Simulation summary

When TaCuAl2 (space group I4/mmm) is calculated with DFT (PBEsol), the volume is 15.1 Å³/atom.
Experimentally, HgSe (F-43m) has a highest zone-centre phonon of 133 cm⁻¹ (90 K, Raman scattering). We ran PET-OMAD-S (machine-learned potential) on tiemannite (mercuric selenide) (remark: without LO-TO splitting) and found that its highest zone-center phonon is 125 cm-1.
When NbSeTe (space group P3m1, No. 156) ((0001) in-plane biaxial strain of +0.75%) is calculated with optB86b-vdW, the theoretical band gap is 0.00 eV.
We ran DFT (PBEsol) on TaMoC2 (space group P4/mmm, No. 123) (in the TaNbC2 lattice) and found that its mean distance to the nearest neighbour is 2.221 Å and its mean distance from the Mo site to its 6 nearest neighbours is 2.223 Å.
When TiVSi4 (space group F222, No. 22) (at p = 3 GPa) is calculated with r2SCAN meta-GGA, the volume is 13.0 Å³/atom.
When PbSnS2 (space group R-3m, No. 166) is calculated with PET-OMat-S (machine-learned potential) (remark: without LO-TO splitting), the highest zone-center phonon is 220 cm-1.
We ran DFT (PBE) on Fe2CuNi5 (space group Pmmm, No. 47) and found that its volume is 11.3 Å³/atom.
We ran r2SCAN meta-GGA on WMo (space group Cmmm) (+4.5% biaxial strain in the (010) plane) and found that its density of states within about 0.2 eV of the Fermi level is 0.512 states/eV per atom and its mean Fermi velocity is 8.050 10⁵ m/s.
When FePdNi (space group Imm2, No. 44) is calculated with DFT (PBEsol), the lattice constant a is 2.627 Å, the lattice constant b is 3.501 Å, the lattice constant c is 7.978 Å, the density is 9.998 g/cm³, the mean distance to the nearest neighbour is 2.527 Å and the shortest distance from Fe to its first shell of neighbours is 2.495 Å.
When In2Cd (space group I4/mmm, No. 139) is calculated with SCAN (remark: doubtful), the mean Fermi velocity is 13.38 10⁵ m/s.
When Pt3NiGe2Si2 (space group Pm) is calculated with DFT (PBEsol) (remark: doubtful: it includes the strain energy of another functional's geometry), the formation energy is -0.57 eV/atom.
When Li2CuMn3O8 (space group R-3m, No. 166) is calculated with DFT (PBE) (remark: doubtful), the density is 4.372 g/cm³, the mean distance to the nearest neighbour is 1.928 Å, the lattice constant a is 5.756 Å, the lattice constant c is 14.70 Å and the mean distance from the Cu site to its 6 nearest neighbours is 2.072 Å.
We ran DFT (PBE) on scandium tantalate (ScTaO4) (space group Cmmm, No. 65) (-3.6% biaxial strain in (001), no Poisson relaxation) and found that its lowest optical phonon at the zone centre (negative if imaginary) is -29.63 cm⁻¹ and its mean electronic relative permittivity is 5.303.
When RuSi2 (space group Fm-3m, No. 225) is calculated with DFT (PBE), the density of states within about 0.2 eV of the Fermi level is 0.757 states/eV per atom and the mean Fermi velocity is 5.625 10⁵ m/s.
When a sheet of InSb3S6 is calculated with PBE+D3(BJ) (remark: doubtful), the electron affinity is 4.65 eV.
When ordered Ta0.5Nb0.5Ru3 (space group P4/mmm, No. 123) ([001]–[110] shear strain: +3.6%) is calculated with r2SCAN meta-GGA, the mean distance to the nearest neighbour is 2.706 Å, the shortest distance from Nb to its first shell of neighbours is 2.706 Å and the longest distance from Nb to its first shell of neighbours is 2.777 Å.